DFT results

[DFT-HSE06] RbCuSe (space group No. 194): calculated band gap E_g = 1.3 eV
[r²SCAN+rVV10] Ge₇Te₈ (space group No. 225): calculated band gap E_g = 0.0 eV
[DFT-HSE06] luzonite-type In₃GaAs₄ (space group No. 215): calculated band gap E_g = 0.6 eV [expt.: In3GaAs4 (alloy, F-43m): band gap 0.57 eV (13 K, photoluminescence)]
[r²SCAN+rVV10] AgRhSe2 (space group R3m): calculated band gap E_g = 0.5 eV
[r²SCAN+rVV10] NbS₄ (space group No. 66), without spin polarization: calculated band gap E_g = 0.0 eV
[DFT-HSE06] Au₇InGa₃Rh₃O₁₄ (space group No. 146): calculated band gap E_g = 1.7 eV
[DFT-HSE06] SrIrO4 (space group Cm): calculated band gap E_g = 2.0 eV
[DFT-HSE06] Tl₂AgAuGe₂Te₆ (space group No. 15): calculated band gap E_g = 0.9 eV